DFT results

HfZrNb2O8 (Pmm2), (001)-plane biaxial strain: +1.5% by DFT-PBE -> cell length a 3.631 Å, lattice parameter b 3.642 Å, length of lattice vector c 10.29 Å, density ρ 7.123 g/cc, mean distance to the closest neighbouring atom 2.066 Å, distance from niobium to the closest atom in its first coordination shell 2.052 Å
Sn8S2Se3Te3 (Pmm2), (010)-plane biaxial strain: -1% by DFT-PBE -> cell length a 4.303 Å, lattice parameter b 8.746 Å, length of lattice vector c 12.45 Å, density ρ 5.790 g/cc, mean distance to the closest neighbouring atom 2.890 Å, distance from tellurium to the closest atom in its first coordination shell 3.024 Å
CoNi4Cu5 (P-6m2), at a pressure of 20 GPa by DFT-PBEsol -> cell length a 2.400 Å, length of lattice vector c 19.96 Å, density ρ 10.20 g/cc, mean distance to the closest neighbouring atom 2.400 Å, distance from cobalt to the closest atom in its first coordination shell 2.400 Å, maximum first-shell bond length around cobalt 2.443 Å
Sn2Si7C (P1), (001)-plane biaxial strain: -2.4% by DFT (r2SCAN) -> cell length a 3.730 Å, lattice parameter b 5.315 Å, length of lattice vector c 10.30 Å, density ρ 3.817 g/cc, mean distance to the closest neighbouring atom 2.214 Å, distance from silicon to the closest atom in its first coordination shell 1.912 Å
RhPt2 (P-3m1) by DFT-PBE -> cell length a 2.777 Å, length of lattice vector c 6.787 Å, density ρ 18.06 g/cc, mean distance to the closest neighbouring atom 2.744 Å, distance from rhodium to the closest atom in its first coordination shell 2.744 Å, maximum first-shell bond length around rhodium 2.777 Å
V3SbO6 (R3) by PBE+U -> cell length a 5.274 Å, length of lattice vector c 14.52 Å
Cu6Zn (R-3m), (0001)-plane biaxial strain: +3% by DFT-PBEsol -> cell length a 2.629 Å, length of lattice vector c 42.47 Å, density ρ 8.750 g/cc, mean distance to the closest neighbouring atom 2.519 Å, distance from zinc to the closest atom in its first coordination shell 2.575 Å, maximum first-shell bond length around zinc 2.629 Å
TiMoCN (P3m1), +0.5% [1-100] uniaxial strain by DFT-PBE -> cell length a 2.945 Å, length of lattice vector c 11.04 Å, density ρ 6.820 g/cc, mean distance to the closest neighbouring atom 2.161 Å, distance from titanium to the closest atom in its first coordination shell 2.127 Å, maximum first-shell bond length around titanium 2.237 Å
KNa7Co2O6 (C2/m) by PBE+U -> cell length a 10.86 Å, lattice parameter b 4.387 Å, length of lattice vector c 10.79 Å, cell angle beta (conventional cell) 92.60 °
Ge5Si (P3m1) by DFT-PBEsol -> cell length a 3.991 Å, length of lattice vector c 9.761 Å, density ρ 4.826 g/cc, mean distance to the closest neighbouring atom 2.431 Å, distance from silicon to the closest atom in its first coordination shell 2.405 Å, maximum first-shell bond length around silicon 2.430 Å
BaSrHf2O6 (I-42m) by DFT-PBE -> cell length a 5.868 Å, length of lattice vector c 8.400 Å, density ρ 7.782 g/cc, mean distance to the closest neighbouring atom 2.228 Å, distance from hafnium to the closest atom in its first coordination shell 2.100 Å, maximum first-shell bond length around hafnium 2.101 Å
C11b Cr2Al (I4/mmm), -1% uniaxial strain along [110] by DFT-PBE -> cell length a 2.942 Å, length of lattice vector c 8.678 Å, density ρ 5.792 g/cc, mean distance to the closest neighbouring atom 2.444 Å, distance from chromium to the closest atom in its first coordination shell 2.359 Å, maximum first-shell bond length around chromium 2.380 Å [experiment: unstrained Cr2Al (C11b, I4/mmm): a = 3.005, c = 8.648 Å; unstrained Cr2Al (I4/mmm): density = 5.633 g/cm³ (X-ray)]
HfZr2TiO8 (I-4), +1% [001] uniaxial strain by DFT-PBEsol -> cell length a 5.002 Å, length of lattice vector c 10.46 Å, density ρ 6.809 g/cc, mean distance to the closest neighbouring atom 1.971 Å, distance from hafnium to the closest atom in its first coordination shell 2.030 Å, maximum first-shell bond length around hafnium 2.030 Å
SiPCl (P1), -0.8% uniaxial strain along [001] by r2SCAN+D3(BJ) -> cell length a 5.434 Å, lattice parameter b 5.439 Å, length of lattice vector c 6.119 Å, density ρ 2.007 g/cc, mean distance to the closest neighbouring atom 2.075 Å, distance from silicon to the closest atom in its first coordination shell 2.051 Å
MgZr2O5 (Cmcm) by DFT-PBEsol -> cell length a 3.965 Å, lattice parameter b 10.36 Å, length of lattice vector c 10.43 Å, density ρ 4.450 g/cc, mean distance to the closest neighbouring atom 2.024 Å, distance from magnesium to the closest atom in its first coordination shell 2.010 Å
CrPt2CoO4 (P-1), (010)-plane biaxial strain: +1.6% by DFT-PBEsol -> cell length a 2.874 Å, lattice parameter b 4.827 Å, length of lattice vector c 6.331 Å, density ρ 11.09 g/cc, mean distance to the closest neighbouring atom 1.945 Å, distance from cobalt to the closest atom in its first coordination shell 1.918 Å
WMoCo6 (P-6m2), at a pressure of 2.5 GPa by DFT-PBEsol -> cell length a 5.026 Å, length of lattice vector c 4.024 Å, density ρ 11.95 g/cc, mean distance to the closest neighbouring atom 2.454 Å, distance from tungsten to the closest atom in its first coordination shell 2.509 Å, maximum first-shell bond length around tungsten 2.513 Å
Sn2Ge3Si7 (Cm) by DFT (r2SCAN) -> cell length a 20.96 Å, lattice parameter b 3.959 Å, length of lattice vector c 6.595 Å, density ρ 3.956 g/cc, mean distance to the closest neighbouring atom 2.420 Å, cell angle beta (conventional cell) 90.13 °
BaPtSi3 (I4mm), -1% uniaxial strain along [001] by DFT-PBEsol -> cell length a 4.396 Å, length of lattice vector c 9.877 Å, density ρ 7.248 g/cc, mean distance to the closest neighbouring atom 2.618 Å, distance from silicon to the closest atom in its first coordination shell 2.445 Å, maximum first-shell bond length around silicon 2.592 Å [experiment: unstrained BaPtSi3 (I4mm): a = 4.408, c = 10.017 Å (single crystal, single-crystal X-ray diffraction)]
TaZrMo4 (F-43m), at 10 GPa by DFT-PBEsol -> cell length a 7.348 Å, density ρ 10.98 g/cc, mean distance to the closest neighbouring atom 2.745 Å, average distance from the Ta site to its 16 nearest neighbors 3.080 Å
HfSnSe4 (P-3m1) by PBE+D3(BJ) -> cell length a 3.773 Å, length of lattice vector c 12.18 Å, density ρ 6.780 g/cc, mean distance to the closest neighbouring atom 2.695 Å, distance from tin to the closest atom in its first coordination shell 2.711 Å, maximum first-shell bond length around tin 2.711 Å
IrCo5 (Amm2), -1% biaxial strain in the (100) plane by DFT-PBE -> cell length a 4.123 Å, lattice parameter b 2.551 Å, length of lattice vector c 13.03 Å, density ρ 11.80 g/cc, mean distance to the closest neighbouring atom 2.468 Å, distance from cobalt to the closest atom in its first coordination shell 2.424 Å
ZrWMo2N4 (P-3m1) by DFT-PBE -> cell length a 2.906 Å, length of lattice vector c 11.60 Å, density ρ 10.23 g/cc, mean distance to the closest neighbouring atom 2.186 Å, distance from molybdenum to the closest atom in its first coordination shell 2.160 Å, maximum first-shell bond length around molybdenum 2.226 Å
Ti5TaC4 (P3m1) by DFT-PBE -> cell length a 3.087 Å, length of lattice vector c 15.20 Å, density ρ 6.198 g/cc, mean distance to the closest neighbouring atom 2.109 Å
TiTaC2 (P2/m) by DFT (r2SCAN) -> cell length a 5.391 Å, lattice parameter b 3.118 Å, length of lattice vector c 7.631 Å, density ρ 9.819 g/cc, mean distance to the closest neighbouring atom 2.177 Å, cell angle beta (conventional cell) 90.06 °
rutile nickel difluoride (P4_2/mnm), +0.8% [110] uniaxial strain by DFT-PBEsol -> cell length a 4.657 Å, length of lattice vector c 3.031 Å, density ρ 4.885 g/cc, mean distance to the closest neighbouring atom 1.991 Å, distance from nickel to the closest atom in its first coordination shell 1.985 Å, maximum first-shell bond length around nickel 2.001 Å [experiment: unstrained NiF2 (rutile, P42/mnm): a = 4.65, c = 3.08 Å; unstrained NiF2 (tetragonal, P42/mnm): density = 4.7 g/cm³]
PrNi2Si2 (I4/mmm) by DFT-PBE (remark: doubtful) -> cell length a 4.056 Å [experiment: a = 4.043, c = 9.619 Å (diffraction)]
BAlNSb (R3m), at a pressure of 4 GPa by DFT-PBEsol -> cell length a 2.785 Å, length of lattice vector c 23.36 Å, density ρ 5.510 g/cc, mean distance to the closest neighbouring atom 1.955 Å, average distance from the B site to its 3 nearest neighbors 1.641 Å
LiAgP2S6 (C2) by DFT-PBEsol -> cell length a 11.08 Å, lattice parameter b 6.827 Å, length of lattice vector c 6.606 Å, density ρ 3.033 g/cc, mean distance to the closest neighbouring atom 2.146 Å, cell angle beta (conventional cell) 126.0 °
Sc2InAlN4 (I-4m2) by DFT-PBEsol -> cell length a 4.479 Å, length of lattice vector c 8.743 Å, density ρ 5.448 g/cc, mean distance to the closest neighbouring atom 2.130 Å, distance from indium to the closest atom in its first coordination shell 2.240 Å, maximum first-shell bond length around indium 2.243 Å
4H-ZnS (P63mc), -1.5% biaxial strain in the (0001) plane by DFT-PBEsol -> cell length a 3.730 Å, length of lattice vector c 12.52 Å, density ρ 4.292 g/cc, mean distance to the closest neighbouring atom 2.303 Å, distance from zinc to the closest atom in its first coordination shell 2.302 Å, maximum first-shell bond length around zinc 2.317 Å [experiment: unstrained ZnS (4H, P63mc): a = 3.82, c = 12.48 Å; unstrained ZnS (wurtzite, P63mc): density = 4.1 g/cm³ (300 K)]
Zr3Mo2N5 (R-3m), at a pressure of 6 GPa by DFT-PBEsol -> cell length a 3.147 Å, length of lattice vector c 37.63 Å, density ρ 8.266 g/cc, mean distance to the closest neighbouring atom 2.198 Å, distance from molybdenum to the closest atom in its first coordination shell 2.177 Å, maximum first-shell bond length around molybdenum 2.180 Å